CsCrSb2S7 (C2)
functional: r2SCAN+rVV10
net magnetic moment μ: 0.27 Bohr magnetons per atom

Pb4Sn3S6Se (Cm), +2% strain along the [010] axis, no transverse cell relaxation
functional: HSE06
E_strained − E_unstrained: 2.540 meV per atom
stress along the uniaxial loading direction (positive for tension): 1.640 GPa

intermetallic Fe2CoPd3 (P2/m)
functional: r2SCAN+rVV10
largest single-site spin moment (m_max): 3.282 μ_B

ytterbium oxysulfide (P-3m1), pressurized to 6 GPa
functional: HSE06
remark: 4f levels left out
calculated E_g: 4.28 eV

strontium silver arsenide SrAg6As2 (P4/mmm)
functional: OFR2
formation energy per atom: -0.27 eV per atom

intermetallic FeCoNi6 (Cmcm), (010) biaxial strain, ε_∥ = +1%, ε_⊥ = 0
functional: HSE06
density of states within about 0.4 eV of the Fermi energy: 0.303 states/eV per atom
spin polarization near the Fermi level: -28.90 %
largest single-site spin moment (m_max): 3.424 μ_B

intermetallic Ti4W5 (P-3m1), +1% (10-10) biaxial strain
functional: EAM (force field)
atomic volume: 16.8 Å^3/atom

intermetallic MnCo3 (P6_3/mmc), +2% (0001) biaxial strain
functional: r2SCAN-L
density of states within about 0.2 eV of the Fermi energy: 1.268 states/eV per atom
spin polarization near the Fermi level: 59.89 %
largest single-site spin moment (m_max): 1.910 μ_B
observed: unstrained Co0.75Mn0.25 (alloy, Fm-3m): ordered moment = 0.6 μB (for Co, average moment)